DFT results

| Formula | Space group | Case | Functional | Remark | Result | observed |
|---|---|---|---|---|---|---|
| ordered Mg0.375Zn0.625S0.625Te0.375 | P3m1, trigonal | - | HSE06 hybrid DFT | - | calculated width of the largest electronic gap close to EF 1.341 eV; calculated energy gap between occupied and unoccupied states 1.341 eV | - |
| ordered Mg0.25Cd0.25Zn0.5O | I-4m2, tetragonal | - | DFT-LDA | - | calculated width of the largest electronic gap close to EF 0.259 eV; calculated energy gap between occupied and unoccupied states 0.259 eV | - |
| Ag2F7ScZn | Imm2, orthorhombic | Cu_Zn center, site fraction 1/4 | TPSSh | - | calculated width of the largest electronic gap close to EF 2.618 eV; calculated energy gap between occupied and unoccupied states 2.618 eV; M_tot per cell 1 Bohr magnetons; highest spin magnetic moment among all atomic sites 0.795 Bohr magnetons | - |
| K2P3 | Fddd, orthorhombic | V_P[0] center (site 1 of 2), 40-atom host supercell | TPSSh | doubtful | calculated width of the largest electronic gap close to EF 0.864 eV | - |
| As3SbTe6 | P21/m, monoclinic | Pb_As center (site 1 of 3), site fraction 1/12 | HSE06+D3(BJ) | - | calculated width of the largest electronic gap close to EF 0.372 eV; calculated energy gap between occupied and unoccupied states 0.000 eV | - |
| In3Al2PSb4 | R3m | Ge substituting for Sb (site 2 of 4), 1 in 16 | HSE06 hybrid DFT | - | calculated width of the largest electronic gap close to EF 0.227 eV; calculated energy gap between occupied and unoccupied states 0.000 eV | - |
| K2SeSnTe | P21/m, monoclinic | Bi_Te center, 25% Bi-doped | PBEsol+D3 | doubtful: the moment doesn't fit the electron count, so bands are partly filled on this k-mesh | calculated width of the largest electronic gap close to EF 0.627 eV; calculated energy gap between occupied and unoccupied states 0.000 eV | - |
| Cs3I6La | P42/m, tetragonal | Cl_I center (5-fold site), site fraction 1/24 | HSE06 hybrid DFT | - | calculated width of the largest electronic gap close to EF 4.371 eV; calculated energy gap between occupied and unoccupied states 4.371 eV | - |
| ordered Ga0.25Al0.75N | P-4m2, tetragonal | Zn_Al center (site 2 of 2), site fraction 1/24 | r2SCAN meta-GGA | - | calculated width of the largest electronic gap close to EF 3.628 eV; calculated energy gap between occupied and unoccupied states 0.000 eV | Ga0.25Al0.75N (alloy, P63mc): band gap = 5.2 eV (film, doped, 295 K, photoluminescence) |
| ordered In0.5Al0.5Sb | P-4m2, tetragonal | V_In[0] center, 32-atom host supercell | HSE06 hybrid DFT | doubtful: the cells may be in different spin or electronic states, so their differences needn't come from the stated change | calculated width of the largest electronic gap close to EF 0.470 eV | - |
| Na2SrTe4Th | P2/m, monoclinic | Cl_Te center (next to 3 Na, 1 Sr and 2 Th), site fraction 1/16 | LC-ωPBE | doubtful | calculated width of the largest electronic gap close to EF 4.652 eV | - |
| BaHfO8V2 | P-3m1, trigonal | - | HSE06 hybrid DFT | - | calculated width of the largest electronic gap close to EF 4.784 eV; calculated energy gap between occupied and unoccupied states 4.784 eV | - |